{"formula": "Pb2SnS2Se", "sg": "No. 139", "xc": "r²SCAN", "lattice constant a [Å]": 4.234, "lattice constant c [Å]": 17.97, "ρ [g/cm^3]": 6.972, "average nearest-neighbour interatomic distance [Å]": 2.966}
{"formula": "KScO2", "sg": "P63/mmc", "xc": "r²SCAN", "lattice constant a [Å]": 3.211, "lattice constant c [Å]": 12.21, "ρ [g/cm^3]": 3.536, "average nearest-neighbour interatomic distance [Å]": 2.287, "observed": "KScO2 (α-NaFeO2 type, R-3m): density = 3.46 g/cm³ (powder)"}
{"formula": "Cu2HgSiS4", "sg": "No. 7", "xc": "HSE06", "lattice constant a [Å]": 6.303, "cell length b [Å]": 6.604, "lattice constant c [Å]": 9.815, "ρ [g/cm^3]": 5.122, "average nearest-neighbour interatomic distance [Å]": 2.234, "interaxial angle β in the conventional cell [°]": 129.8, "observed": "Cu2HgSiS4 (wurtz-stannite, Pmn21): density = 5.218 g/cm³ (300 K, X-ray)"}
{"formula": "PbSc2RuO6", "sg": "R3", "case": "-1% biaxial strain in the (0001) plane", "xc": "r²SCAN", "lattice constant a [Å]": 5.424, "lattice constant c [Å]": 14.80, "ρ [g/cm^3]": 6.530, "average nearest-neighbour interatomic distance [Å]": 2.056, "d_min(Pb–first shell) [Å]": 2.362, "maximum distance from Pb to its first-shell neighbors [Å]": 2.362}
{"formula": "BaSiSe3", "sg": "C2/m", "xc": "HSE06", "lattice constant a [Å]": 11.53, "cell length b [Å]": 9.413, "lattice constant c [Å]": 5.444, "ρ [g/cm^3]": 4.537, "average nearest-neighbour interatomic distance [Å]": 2.465, "interaxial angle β in the conventional cell [°]": 94.37}
{"formula": "tetragonal strontium titanate", "xc": "HSE06", "lattice constant a [Å]": 5.504, "lattice constant c [Å]": 7.796, "ρ [g/cm^3]": 5.161, "average nearest-neighbour interatomic distance [Å]": 2.095, "average distance from Ti to its 6 nearest neighbors [Å]": 1.949, "observed": "a = 5.507, c = 7.796 Å (50 K); SrTiO3 (Pm-3m): density = 5.11 g/cm³ (theoretical full density)"}
{"formula": "B3NP2", "sg": "Imm2", "xc": "r²SCAN", "lattice constant a [Å]": 3.009, "cell length b [Å]": 9.035, "lattice constant c [Å]": 4.244, "ρ [g/cm^3]": 3.119, "average nearest-neighbour interatomic distance [Å]": 1.724, "d_min(B–first shell) [Å]": 1.584}
{"formula": "In5GaP5As", "sg": "No. 156", "xc": "r²SCAN", "lattice constant a [Å]": 4.147, "lattice constant c [Å]": 20.36, "ρ [g/cm^3]": 4.783, "average nearest-neighbour interatomic distance [Å]": 2.515}
{"formula": "Fr5CuO2Te", "sg": "P4/mmm", "case": "-3% biaxial strain in the (110) plane", "xc": "HSE06", "lattice constant a [Å]": 6.115, "lattice constant c [Å]": 9.428, "ρ [g/cm^3]": 6.316, "average nearest-neighbour interatomic distance [Å]": 2.733, "d_min(Cu–first shell) [Å]": 1.789, "maximum distance from Cu to its first-shell neighbors [Å]": 1.789}
{"formula": "Mg2Zn2S3Te", "sg": "No. 38", "case": "-3.6% strain applied along the [010] axis", "xc": "r²SCAN", "lattice constant a [Å]": 4.013, "cell length b [Å]": 7.830, "lattice constant c [Å]": 11.74, "ρ [g/cm^3]": 3.630, "average nearest-neighbour interatomic distance [Å]": 2.413, "d_min(Zn–first shell) [Å]": 2.354}
{"formula": "macedonite (lead titanate)", "xc": "r²SCAN", "lattice constant a [Å]": 3.842, "ρ [g/cm^3]": 7.600, "average nearest-neighbour interatomic distance [Å]": 1.982, "d_min(Pb–first shell) [Å]": 2.477, "maximum distance from Pb to its first-shell neighbors [Å]": 2.810, "observed": "a = 3.902, c = 4.143 Å (tetragonal perovskite), density = 7.97 g/cm³ (tetragonal perovskite)"}
{"formula": "Sr2Fe2OS2Cl2", "sg": "No. 139", "xc": "r²SCAN", "lattice constant a [Å]": 4.236, "lattice constant c [Å]": 19.42, "ρ [g/cm^3]": 4.174, "average nearest-neighbour interatomic distance [Å]": 2.569, "d_min(S–first shell) [Å]": 2.665, "maximum distance from S to its first-shell neighbors [Å]": 2.665}
{"formula": "Cs2LaLuS4", "sg": "No. 164", "xc": "r²SCAN", "lattice constant a [Å]": 4.164, "lattice constant c [Å]": 16.14, "ρ [g/cm^3]": 4.851, "average nearest-neighbour interatomic distance [Å]": 2.996}
{"formula": "MnFe2ZnN", "sg": "No. 123", "xc": "r²SCAN", "lattice constant a [Å]": 3.770, "lattice constant c [Å]": 4.017, "ρ [g/cm^3]": 7.154, "average nearest-neighbour interatomic distance [Å]": 2.066, "d_min(N–first shell) [Å]": 1.885, "maximum distance from N to its first-shell neighbors [Å]": 2.009}
{"formula": "BaPt2As", "sg": "No. 122", "case": "-2% strain applied along the [110] axis", "xc": "r²SCAN", "lattice constant a [Å]": 5.217, "lattice constant c [Å]": 16.19, "ρ [g/cm^3]": 9.084, "average nearest-neighbour interatomic distance [Å]": 2.671, "d_min(Ba–first shell) [Å]": 3.456, "maximum distance from Ba to its first-shell neighbors [Å]": 3.753}
{"formula": "Ba2P", "sg": "I4/mmm", "xc": "PBEsol", "remark": "doubtful", "lattice constant a [Å]": 4.816}
{"formula": "K2HfTaO6", "sg": "No. 225", "xc": "r²SCAN", "lattice constant a [Å]": 8.141, "ρ [g/cm^3]": 6.570, "average nearest-neighbour interatomic distance [Å]": 2.175}
{"formula": "Ba2Sb", "sg": "No. 139", "case": "-1% strain applied along the [110] axis", "xc": "r²SCAN", "lattice constant a [Å]": 5.222, "lattice constant c [Å]": 19.06, "ρ [g/cm^3]": 5.067, "average nearest-neighbour interatomic distance [Å]": 3.580, "d_min(Ba–first shell) [Å]": 3.545, "maximum distance from Ba to its first-shell neighbors [Å]": 3.817, "observed": "unstrained Ba2Sb (La2Sb type, I4/mmm): a = 5.22, c = 18.46 Å (X-ray diffraction), density = 5.23 g/cm³ (X-ray diffraction)"}
{"formula": "W2CrSe4Te2", "sg": "No. 156", "case": "-1.2% strain applied along the [0001] axis", "xc": "r²SCAN+rVV10", "remark": "not the ground state; doubtful", "lattice constant a [Å]": 3.348, "lattice constant c [Å]": 20.51, "ρ [g/cm^3]": 8.261, "average nearest-neighbour interatomic distance [Å]": 2.557, "d_min(Se–first shell) [Å]": 2.539, "maximum distance from Se to its first-shell neighbors [Å]": 2.540}
{"formula": "ZnAsS3", "sg": "No. 12", "xc": "HSE06+D3", "lattice constant a [Å]": 6.073, "cell length b [Å]": 10.53, "lattice constant c [Å]": 6.915, "ρ [g/cm^3]": 3.727, "average nearest-neighbour interatomic distance [Å]": 2.231, "interaxial angle β in the conventional cell [°]": 107.5}
{"formula": "La4N2S3", "sg": "No. 15", "case": "+1.5% strain applied along the [010] axis", "xc": "r²SCAN", "lattice constant a [Å]": 12.96, "cell length b [Å]": 10.28, "lattice constant c [Å]": 6.452, "ρ [g/cm^3]": 5.251, "average nearest-neighbour interatomic distance [Å]": 2.552, "d_min(N–first shell) [Å]": 2.343}
{"formula": "InPS3Se", "sg": "No. 1", "case": "+1.5% strain applied along the [001] axis", "xc": "r²SCAN", "lattice constant a [Å]": 5.770, "cell length b [Å]": 5.867, "lattice constant c [Å]": 6.192, "ρ [g/cm^3]": 3.395, "average nearest-neighbour interatomic distance [Å]": 2.153, "d_min(S–first shell) [Å]": 2.047}
{"formula": "NbPd3", "sg": "No. 69", "xc": "r²SCAN", "lattice constant a [Å]": 5.516, "cell length b [Å]": 5.518, "lattice constant c [Å]": 8.025, "ρ [g/cm^3]": 11.21, "average nearest-neighbour interatomic distance [Å]": 2.758, "average distance from Pd to its 12 nearest neighbors [Å]": 2.785}
{"formula": "W2STe3", "sg": "No. 8", "xc": "r²SCAN+rVV10", "lattice constant a [Å]": 5.955, "cell length b [Å]": 3.438, "lattice constant c [Å]": 13.77, "ρ [g/cm^3]": 9.218, "average nearest-neighbour interatomic distance [Å]": 2.625, "average distance from Te to its 3 nearest neighbors [Å]": 2.711}